Computed values

At the r2SCAN meta-GGA level, Mo2RhNi (Pmmn) (+0.75% biaxial strain in the (001) plane) shows a cell volume per atom of 13.9 Å³/atom.

At the DFT (PBEsol) level, RhCu7 (No. 225) ((001) in-plane biaxial strain of -1%) shows a cell volume per atom of 11.6 Å³/atom.

According to r2SCAN meta-GGA, In3Al2Sb3As2 (No. 8) (P = 0.5 GPa) has a cell volume per atom of 29.6 Å³/atom.

At the PET-OMat-S (machine-learned potential) level, U2RuGa8 (No. 123) (+2.4% axial strain in the [001] direction) (remark: not the ground state) shows a cell volume per atom of 18.9 Å³/atom. Experimentally, unstrained U2RuGa8 (P4/mmm) has a volume of 18.53 Å³/atom (diffraction).